Computed values

HSE06@PBE predicts that trigonal MgZn<sub>3</sub>O<sub>4</sub> [P3m1] (-2.4% biaxial strain in the (0001) plane) has a calculated electronic band gap of 2.98 eV. Experimentally, Mg0.25Zn0.75O (alloy, wurtzite, P63mc) has a band gap of 3.8 eV (film, 300 K, optical absorption).

PET-OMAD-S (machine-learned potential) predicts that SrCd2PAs [P4mm] (remark: without LO-TO splitting) has a highest Γ-point phonon frequency of 293 cm^-1.

PBE gives rhombohedral CuMnTe<sub>2</sub> [R-3m] a formation enthalpy of -0.04 eV atom⁻¹.

PBEsol gives monoclinic YSc<sub>3</sub>InN<sub>5</sub> [Cm] (-1.5% biaxial strain in the (010) plane, other dimensions held) a hole effective mass m<sub>h</sub>* harmonically averaged over directions of 0.583 mₑ, a strain energy per atom of 8.782 meV per atom and an average in-plane normal stress (+ tensile, − compressive) of -7.713 GPa.

r2SCAN predicts that hexagonal MoReS<sub>4</sub> [P-6m2] (on the lattice of MoReSe4) has a mean density of states in a window of roughly ±0.2 eV centred on E<sub>F</sub> of 0.419 states/eV per atom.

PET-MAD-S 1.6+D3(BJ) (machine-learned potential) gives Bi2TeI [R-3m] (-1.2% biaxial strain in the (0001) plane) a volume per atom of 37.4 Å3/atom.

r2SCAN gives tetragonal SiO<sub>2</sub> [I4/mmm] (+0.5% biaxial strain in the (001) plane) a strain energy per atom of 0.385 meV per atom and an average in-plane normal stress (+ tensile, − compressive) of 0.917 GPa.

LDA gives hexagonal WSnSe<sub>4</sub> [P-6m2] (-2.4% biaxial strain in the (0001) plane) a mean density of states in a window of roughly ±0.2 eV centred on E<sub>F</sub> of 0.403 states/eV per atom and an average in-plane normal stress (+ tensile, − compressive) of -0.841 GPa.

GW (G₀W₀@PBEsol) gives GeSiN2O [Cm] (-3.6% biaxial strain in the (001) plane) a calculated electronic band gap of 6.22 eV.

r2SCAN predicts that orthorhombic MoWO<sub>5</sub> [Amm2] has a mean density of states in a window of roughly ±0.2 eV centred on E<sub>F</sub> of 0.302 states/eV per atom.

Stillinger-Weber (force field) predicts that a nanosheet of WMoTe<sub>4</sub> has a mean 2D Young's modulus of 82.15 N/m.

PBEsol gives cubic Lu<sub>4</sub>PtCd [F-43m] a mass density of 11.72 g/cc, an average nearest-neighbour interatomic distance of 2.904 Å, a lattice parameter along the a axis of 13.17 Å and an average distance from the Pt site to its 6 nearest neighbors of 2.765 Å. Experiment gives it a = 13.34 Å (Guinier powder X-ray diffraction).

PBE gives trigonal InGaN<sub>2</sub> [P3m1] (+2.4% biaxial strain in the (0001) plane) (remark: doubtful: the gap is so narrow that the bands may be inverted) a hole effective mass m<sub>h</sub>* harmonically averaged over directions of 0.147 mₑ.

PBEsol gives orthorhombic TaNbN<sub>2</sub> [Imm2] a lattice parameter along the a axis of 2.930 Å, a lattice parameter b of 5.730 Å, a lattice parameter c of 5.074 Å, a mass density of 11.77 g/cc, an average nearest-neighbour interatomic distance of 2.215 Å and a shortest Nb–neighbor distance in the first coordination shell of 2.216 Å.

PBEsol predicts that rhombohedral ScBi<sub>2</sub>FeO<sub>6</sub> [R3] (-0.75% uniaxial strain along [0001]) (remark: not the ground state) has an average transverse strain of 0.129 %.

PBE predicts that cubic Mo<sub>2</sub>Co [Fm-3m] has a mean density of states in a window of roughly ±0.2 eV centred on E<sub>F</sub> of 1.254 states/eV per atom and a ⟨v<sub>F</sub>⟩ of 3.405 10⁵ m/s.

PBEsol gives ZrTi2VSi4 [Pmmm] (at 10 GPa) a volume per atom of 13.8 Å3/atom.

TASK gives trigonal GeSi<sub>5</sub> [P3m1] a calculated electronic band gap of 1.02 eV.

PBE gives rhombohedral HfTaC<sub>2</sub> [R-3m] a volume per atom of 11.8 Å3/atom.

LDA gives rhombohedral GeGa<sub>2</sub>Te<sub>4</sub> [R-3m] (remark: without LO-TO splitting) a highest Γ-point phonon frequency of 172 cm^-1.

PBEsol predicts that orthorhombic Au<sub>2</sub>SiPSb [Amm2] has a mean density of states in a window of roughly ±0.2 eV centred on E<sub>F</sub> of 0.388 states/eV per atom.

SevenNet-0 (machine-learned potential) predicts that monoclinic Ti<sub>5</sub>Cr<sub>2</sub>N<sub>7</sub> [C2/m] (C2/m order with 33% unlike pairs) has an E − E(C2/m order, 38% unlike pairs) of 7.391 meV per atom.

PBEsol predicts that monoclinic Ti<sub>2</sub>SiGe [C2/m] (+2% biaxial strain in the (001) plane, other dimensions held) has an average nearest-neighbour interatomic distance of 2.654 Å, a shortest Ge–neighbor distance in the first coordination shell of 2.654 Å and a maximum first-shell bond length around germanium of 2.923 Å.

PBE gives tetragonal NaCrN<sub>2</sub> [I-42d] (+0.8% biaxial strain in the (001) plane) a lattice strain perpendicular to the (001) planes of -0.922 %.

PBEsol gives hexagonal Ti<sub>4</sub>AlC<sub>2</sub>Bi [P-6m2] a volume per atom of 14.6 Å3/atom.

PBE gives tetragonal Ba<sub>2</sub>SrPbO [P4/mmm] (+1.2% biaxial strain in the (001) plane) a volume per atom of 32.4 Å3/atom.

PBE predicts that GaScInN3 [P3m1] has a min. optical phonon freq. at Γ (imag. as negative) of 102.2 cm^-1, a ⟨ε<sub>∞</sub>⟩ of 9.737 and a long-wavelength index of refraction (isotropic average) of 3.120.

MACE-MPA-0 (machine-learned potential) gives monoclinic Pd<sub>3</sub>NiGe<sub>2</sub>Si<sub>2</sub> [Pm] (+1.5% uniaxial strain along [100]) a strain energy per atom of 1.303 meV per atom and a uniaxial stress (tension positive) of 1.866 GPa.

MS2 gives tetragonal SnSiGe<sub>2</sub> [P-4m2] (remark: doubtful: it includes the strain energy of another functional's geometry) a formation enthalpy of 0.09 eV atom⁻¹.

LDA predicts that trigonal Cd<sub>4</sub>HgSe<sub>5</sub> [P3m1] (P3m1 order with 10% unlike pairs) has a volume per atom of 27.7 Å3/atom.

PBEsol gives trigonal LuTiSeO<sub>6</sub> [P312] a volume per atom of 11.8 Å3/atom.

PET-OMat-S (machine-learned potential) predicts that orthorhombic VNi<sub>3</sub>Si<sub>8</sub> [Cmmm] has a volume per atom of 13.8 Å3/atom.